Simulation summary

## PdAl2 in Fm-3m, at 8 GPa
MS-B86bl results
density of states within about 0.2 eV of the Fermi energy: 0.365 states/eV per atom
avg. Fermi velocity v_F: 10.95 10⁵ m/s

## HgInPTe in R3m
r²SCAN results
density of states within about 0.2 eV of the Fermi energy: 0.028 states/eV per atom
modulus of rigidity (Hill average): 20.76 GPa
modulus of elasticity (Hill average): 54.95 GPa
elastic stiffness c11: 82.76 GPa
elastic stiffness c12: 33.77 GPa
elastic stiffness c13: 33.59 GPa

## AgCuNi8 in P4/m
r²SCAN results
density of states within about 0.2 eV of the Fermi energy: 1.030 states/eV per atom
spin polarization ratio near the Fermi energy: -66.28 %
largest on-site spin moment: 0.730 Bohr magnetons

## SnSc3 in Pm-3m
TM results
density of states within about 0.2 eV of the Fermi energy: 2.015 states/eV per atom
avg. Fermi velocity v_F: 1.955 10⁵ m/s

## Co2Rh3V3 in Immm
N12 results
density of states within about 0.2 eV of the Fermi energy: 1.165 states/eV per atom
spin polarization ratio near the Fermi energy: 2.21 %
largest on-site spin moment: 0.467 Bohr magnetons

## CsCl-type indium(II) telluride, pressurized to 1.5 GPa
r²SCAN results
density of states within about 0.2 eV of the Fermi energy: 0.575 states/eV per atom
avg. Fermi velocity v_F: 7.527 10⁵ m/s

## Al3Rh2 in P-3m1
HSE06 results
density of states within about 0.2 eV of the Fermi energy: 0.460 states/eV per atom

## Sc5Sb4S in I4/mmm
r2SCAN+SOC results
density of states within about 0.2 eV of the Fermi energy: 0.264 states/eV per atom

## Pd6MnTa in P4/mmm
r²SCAN results
density of states within about 0.2 eV of the Fermi energy: 0.283 states/eV per atom
spin polarization ratio near the Fermi energy: 19.29 %
modulus of rigidity (Hill average): 86.73 GPa
modulus of elasticity (Hill average): 225.4 GPa
elastic stiffness c11: 272.0 GPa
elastic stiffness c12: 150.9 GPa

## Cu5Al4 in I4/mmm, -3% uniaxial strain along [100]
r²SCAN results
density of states within about 0.2 eV of the Fermi energy: 0.282 states/eV per atom
elastic strain energy: 5.308 meV/atom
uniaxial tensile stress (negative in compression): -5.062 GPa

## D03 triiron aluminide, biaxial ε_∥ = -1%, (111) plane
SCAN+rVV10 results
density of states within about 0.2 eV of the Fermi energy: 0.964 states/eV per atom
avg. Fermi velocity v_F: 2.883 10⁵ m/s
spin polarization ratio near the Fermi energy: -62.88 %
largest on-site spin moment: 2.512 Bohr magnetons
measured: unstrained Fe3Al (Fm-3m): ordered moment = 1.5 μB (for Fe)

## Cu6PtCo in P-6m2
PBEsol results
density of states within about 0.2 eV of the Fermi energy: 0.863 states/eV per atom
spin polarization ratio near the Fermi energy: -59.26 %
modulus of rigidity (Hill average): 55.87 GPa
modulus of elasticity (Hill average): 152.4 GPa
elastic stiffness c11: 268.9 GPa
elastic stiffness c12: 174.1 GPa